Computed values

Formula, Symmetry, Case, Theory, Result, expt.
gamma-copper(I) iodide, "F-43m, cubic", "-2.25% biaxial strain in the (111) plane, other dimensions held", GGA-PBEsol, lowest optical phonon at the zone centre (negative if imaginary) 161.8 cm⁻¹; mean electronic relative permittivity 6.760; long-wavelength refractive index (mean over directions) 2.600, "unstrained CuI (F-43m): electronic permittivity 5.5 (optical dielectric constant), refractive index 2.346 (at 589.3 nm)"
trigonal In4TeSeS2, "P3m1, trigonal", -, PET-OMAD-S+D3(BJ) (machine-learned potential), lowest optical phonon at the zone centre (negative if imaginary) 21.58 cm⁻¹, -
cubic Mg2ZrO4, "Fd-3m, cubic", -, MACE-MPA-0 (machine-learned potential), lowest optical phonon at the zone centre (negative if imaginary) 135.8 cm⁻¹, -
tetragonal YAlN2, "P4/mmm, tetragonal", -, PET-OMat-S (machine-learned potential), lowest optical phonon at the zone centre (negative if imaginary) -289.4 cm⁻¹, -